| crystal | symmetry | system | theory | remark | result | experiment |
|---|---|---|---|---|---|---|
| KInO$_{2}$ | P6$_{3}$/mmc, No. 194 | - | mBJ | - | absorption edge at α = 10 μm⁻¹ 5.132 eV; optical reflectivity at a wavelength of 589 nm 7.267 %; 589 nm refractive index 1.738; extinction coefficient κ (λ = 589 nm) 0.000; 193 nm refractive index 1.906; extinction coefficient κ (λ = 193 nm) 0.356 | - |
| ScInN2 | Cmmm | 1 + 1 superlattice | PBEsol | - | absorption edge at α = 10 μm⁻¹ 3.044 eV; optical reflectivity at a wavelength of 589 nm 23.96 %; 589 nm refractive index 2.917; extinction coefficient κ (λ = 589 nm) 0.035; 193 nm refractive index 1.855; extinction coefficient κ (λ = 193 nm) 2.113 | - |
| aluminum arsenide | P4$_{2}$/mnm, No. 136 | - | LDA | - | absorption edge at α = 10 μm⁻¹ 2.554 eV; optical reflectivity at a wavelength of 589 nm 34.16 %; 589 nm refractive index 3.808; extinction coefficient κ (λ = 589 nm) 0.130; 193 nm refractive index 1.137; extinction coefficient κ (λ = 193 nm) 2.622 | AlAs (F-43m): refractive index = 2.95 (at 850 nm) |
| ordered La$_{2}$Se$_{1.5}$S$_{1.5}$ | P-1, No. 2 | 2 + 2 superlattice | TPSSh | - | absorption edge at α = 10 μm⁻¹ 2.820 eV; optical reflectivity at a wavelength of 589 nm 26.63 %; 589 nm refractive index 3.127; extinction coefficient κ (λ = 589 nm) 0.122; 193 nm refractive index 2.160; extinction coefficient κ (λ = 193 nm) 2.157 | - |
| ordered InSe$_{0.5}$S$_{0.5}$ | P2/m, No. 10 | 1 + 1 superlattice | r2SCAN+D4 | - | absorption edge at α = 10 μm⁻¹ 2.107 eV; optical reflectivity at a wavelength of 589 nm 35.28 %; 589 nm refractive index 3.867; extinction coefficient κ (λ = 589 nm) 0.464; 193 nm refractive index 1.727; extinction coefficient κ (λ = 193 nm) 2.003 | - |
| tetragonal scheelite bismuth orthovanadate | I4$_{1}$/a, No. 88 | - | MS0 | - | absorption edge at α = 10 μm⁻¹ 2.517 eV; optical reflectivity at a wavelength of 589 nm 24.86 %; 589 nm refractive index 2.989; extinction coefficient κ (λ = 589 nm) 0.000; 193 nm refractive index 2.503; extinction coefficient κ (λ = 193 nm) 1.938 | BiVO4 (phase not stated): refractive index = 2.45 (single crystal, at 670 nm, mean refractive index) |
| Ga$_{2}$S$_{2}$Te | I4$_{1}$md, No. 109 | - | LDA | - | absorption edge at α = 10 μm⁻¹ 2.390 eV; optical reflectivity at a wavelength of 589 nm 30.08 %; 589 nm refractive index 3.427; extinction coefficient κ (λ = 589 nm) 0.083; 193 nm refractive index 1.958; extinction coefficient κ (λ = 193 nm) 2.002 | - |
| CsScCdS$_{3}$ | Cmcm, No. 63 | - | HSE06 | - | absorption edge at α = 10 μm⁻¹ 3.681 eV; optical reflectivity at a wavelength of 589 nm 16.29 %; 589 nm refractive index 2.354; extinction coefficient κ (λ = 589 nm) 0.000; 193 nm refractive index 2.218; extinction coefficient κ (λ = 193 nm) 1.433 | - |
| B2AsP | P-4m2 | 2 + 2 superlattice | HSE06 | - | absorption edge at α = 10 μm⁻¹ 4.261 eV; optical reflectivity at a wavelength of 589 nm 24.30 %; 589 nm refractive index 2.944; extinction coefficient κ (λ = 589 nm) 0.002; 193 nm refractive index 4.905; extinction coefficient κ (λ = 193 nm) 1.870 | - |
| cerium disulfide | Fm-3m, No. 225 | - | HSE06 | - | absorption edge at α = 10 μm⁻¹ 2.154 eV; optical reflectivity at a wavelength of 589 nm 42.68 %; 589 nm refractive index 4.756; extinction coefficient κ (λ = 589 nm) 0.235; 193 nm refractive index 2.081; extinction coefficient κ (λ = 193 nm) 0.669 | - |
| Mg$_{4}$ZnHgAs$_{4}$ | P3m1, No. 156 | 2 + 2 superlattice | HSEsol | - | absorption edge at α = 10 μm⁻¹ 1.883 eV; optical reflectivity at a wavelength of 589 nm 40.96 %; 589 nm refractive index 4.340; extinction coefficient κ (λ = 589 nm) 0.943; 193 nm refractive index 1.214; extinction coefficient κ (λ = 193 nm) 2.618 | - |
| monoclinic Ge4SSeTe2 | Pm | superlattice with a 1 + 1 repeat | PBEsol | - | absorption edge at α = 10 μm⁻¹ 0.872 eV; optical reflectivity at a wavelength of 589 nm 48.20 %; 589 nm refractive index 4.766; extinction coefficient κ (λ = 589 nm) 1.885; 193 nm refractive index 0.999; extinction coefficient κ (λ = 193 nm) 2.035 | - |
| Mg$_{3}$ZnSe$_{2}$S$_{2}$ | Cmm2, No. 35 | 1 + 1 superlattice | GW (G0W0 from PBEsol) | - | absorption edge at α = 10 μm⁻¹ 4.761 eV; optical reflectivity at a wavelength of 589 nm 13.23 %; 589 nm refractive index 2.143; extinction coefficient κ (λ = 589 nm) 0.000; 193 nm refractive index 2.949; extinction coefficient κ (λ = 193 nm) 1.116 | - |
| cubic calcium titanium oxide | Pm-3m, No. 221 | - | HSE06 | - | absorption edge at α = 10 μm⁻¹ 4.226 eV; optical reflectivity at a wavelength of 589 nm 14.09 %; 589 nm refractive index 2.202; extinction coefficient κ (λ = 589 nm) 0.000; 193 nm refractive index 2.376 | CaTiO3 (perovskite, Pnma): refractive index = 2.38 (at 589 nm, mean index) |
| CuAgSc$_{2}$S$_{4}$ | P222$_{1}$, No. 17 | 2 + 2 superlattice | PBEsol | - | absorption edge at α = 10 μm⁻¹ 2.053 eV; optical reflectivity at a wavelength of 589 nm 36.08 %; 589 nm refractive index 3.912; extinction coefficient κ (λ = 589 nm) 0.592; 193 nm refractive index 1.795; extinction coefficient κ (λ = 193 nm) 1.361 | - |
| tetragonal PbTiO3 | P4mm | - | mBEEF | - | absorption edge at α = 10 μm⁻¹ 3.715 eV; optical reflectivity at a wavelength of 589 nm 18.23 %; 589 nm refractive index 2.490; extinction coefficient κ (λ = 589 nm) 0.000; 193 nm refractive index 2.660; extinction coefficient κ (λ = 193 nm) 1.624 | refractive index = 2.668 (ceramic, at 633 nm, 300 K, ellipsometry) |
| CuHg$_{2}$BSe$_{2}$S$_{2}$ | C2, No. 5 | 1 + 1 superlattice | SOGGA11-X | doubtful: the result may have an error that comes from the set-up or the analysis | absorption edge at α = 10 μm⁻¹ 2.816 eV | - |
| CaBiSbO$_{4}$ | Cm, No. 8 | 1 + 1 superlattice | LDA | - | absorption edge at α = 10 μm⁻¹ 3.126 eV; optical reflectivity at a wavelength of 589 nm 19.66 %; 589 nm refractive index 2.594; extinction coefficient κ (λ = 589 nm) 0.001; 193 nm refractive index 2.149; extinction coefficient κ (λ = 193 nm) 1.576 | - |
| titania-II | - | - | PBEsol | - | absorption edge at α = 10 μm⁻¹ 2.919 eV; 589 nm refractive index 3.091; extinction coefficient κ (λ = 589 nm) 0.000; 193 nm refractive index 2.032 | TiO2 (phase not stated): refractive index = 2.7 (in the visible) |
| Zr$_{2}$HfGeO$_{8}$ | P-1, No. 2 | 2 + 2 superlattice | DD-RSH-CAM | - | absorption edge at α = 10 μm⁻¹ 7.163 eV; optical reflectivity at a wavelength of 589 nm 11.13 %; 589 nm refractive index 2.001; extinction coefficient κ (λ = 589 nm) 0.000; 193 nm refractive index 2.370; extinction coefficient κ (λ = 193 nm) 0.000 | - |
| Be8CoIrAl2 | P-4m2 | 2 + 2 superlattice | r²SCAN | - | absorption edge at α = 10 μm⁻¹ 1.089 eV; optical reflectivity at a wavelength of 589 nm 47.99 %; 589 nm refractive index 4.719; extinction coefficient κ (λ = 589 nm) 1.894; 193 nm refractive index 2.085; extinction coefficient κ (λ = 193 nm) 2.625 | - |
| Ba$_{2}$CPNIBr | Pm, No. 6 | 2 + 2 superlattice | r²SCAN | - | absorption edge at α = 10 μm⁻¹ 3.180 eV; optical reflectivity at a wavelength of 589 nm 13.91 %; 589 nm refractive index 2.189; extinction coefficient κ (λ = 589 nm) 0.000; 193 nm refractive index 2.063; extinction coefficient κ (λ = 193 nm) 0.947 | - |
| Sc2AlGaN4 | Pm | 3 + 3 superlattice | r²SCAN | - | absorption edge at α = 10 μm⁻¹ 4.182 eV; optical reflectivity at a wavelength of 589 nm 18.39 %; 589 nm refractive index 2.502; extinction coefficient κ (λ = 589 nm) 0.000; 193 nm refractive index 2.343; extinction coefficient κ (λ = 193 nm) 1.910 | - |
| InVO4 | I41/a | - | PBEsol | - | absorption edge at α = 10 μm⁻¹ 2.870 eV; 589 nm refractive index 2.784; 193 nm refractive index 2.078 | - |
| SrCaTi$_{2}$O$_{6}$ | P4/mmm, No. 123 | 2 + 2 superlattice | DD-r2SCANH | - | absorption edge at α = 10 μm⁻¹ 4.330 eV; optical reflectivity at a wavelength of 589 nm 14.87 %; 589 nm refractive index 2.256; extinction coefficient κ (λ = 589 nm) 0.000; 193 nm refractive index 2.094; extinction coefficient κ (λ = 193 nm) 1.622 | - |
| Ag4Si2TeSSe4 | Cm | 1 + 1 superlattice | LAK | - | absorption edge at α = 10 μm⁻¹ 2.368 eV; optical reflectivity at a wavelength of 589 nm 26.49 %; 589 nm refractive index 3.108; extinction coefficient κ (λ = 589 nm) 0.190; 193 nm refractive index 2.056; extinction coefficient κ (λ = 193 nm) 1.549 | - |
| RbCN | R3m | - | DD-PBE0 | - | absorption edge at α = 10 μm⁻¹ 9.941 eV; optical reflectivity at a wavelength of 589 nm 3.763 %; 589 nm refractive index 1.481; extinction coefficient κ (λ = 589 nm) 0.000; 193 nm refractive index 1.570; extinction coefficient κ (λ = 193 nm) 0.000 | - |
| AlGaTe3 | Imm2 | 1 + 1 superlattice | PBEsol | - | absorption edge at α = 10 μm⁻¹ 2.259 eV; optical reflectivity at a wavelength of 589 nm 31.61 %; 589 nm refractive index 3.534; extinction coefficient κ (λ = 589 nm) 0.333; 193 nm refractive index 1.339; extinction coefficient κ (λ = 193 nm) 2.279 | - |
| Rb$_{6}$TeSe$_{5}$ | P31m, No. 157 | - | r²SCAN | - | absorption edge at α = 10 μm⁻¹ 3.384 eV; optical reflectivity at a wavelength of 589 nm 11.92 %; 589 nm refractive index 2.054; extinction coefficient κ (λ = 589 nm) 0.020; 193 nm refractive index 1.687; extinction coefficient κ (λ = 193 nm) 1.632 | - |
| monoclinic SnPb3SeSTe2 | Cm, monoclinic | superlattice with a 1 + 1 repeat | HSE06 | - | absorption edge at α = 10 μm⁻¹ 1.440 eV; optical reflectivity at a wavelength of 589 nm 53.03 %; 589 nm refractive index 5.752; extinction coefficient κ (λ = 589 nm) 1.843; 193 nm refractive index 1.047; extinction coefficient κ (λ = 193 nm) 1.682 | - |
| YS2 | Immm | - | HSEsol | - | absorption edge at α = 10 μm⁻¹ 3.765 eV; optical reflectivity at a wavelength of 589 nm 20.35 %; 589 nm refractive index 2.643; extinction coefficient κ (λ = 589 nm) 0.000; 193 nm refractive index 2.249; extinction coefficient κ (λ = 193 nm) 1.893 | - |
| MgCu$_{2}$SnSe$_{2}$S$_{2}$ | P222, No. 16 | 2 + 2 superlattice | r²SCAN | - | absorption edge at α = 10 μm⁻¹ 1.351 eV; optical reflectivity at a wavelength of 589 nm 22.81 %; 589 nm refractive index 2.639; extinction coefficient κ (λ = 589 nm) 0.658; 193 nm refractive index 2.508; extinction coefficient κ (λ = 193 nm) 1.561 | - |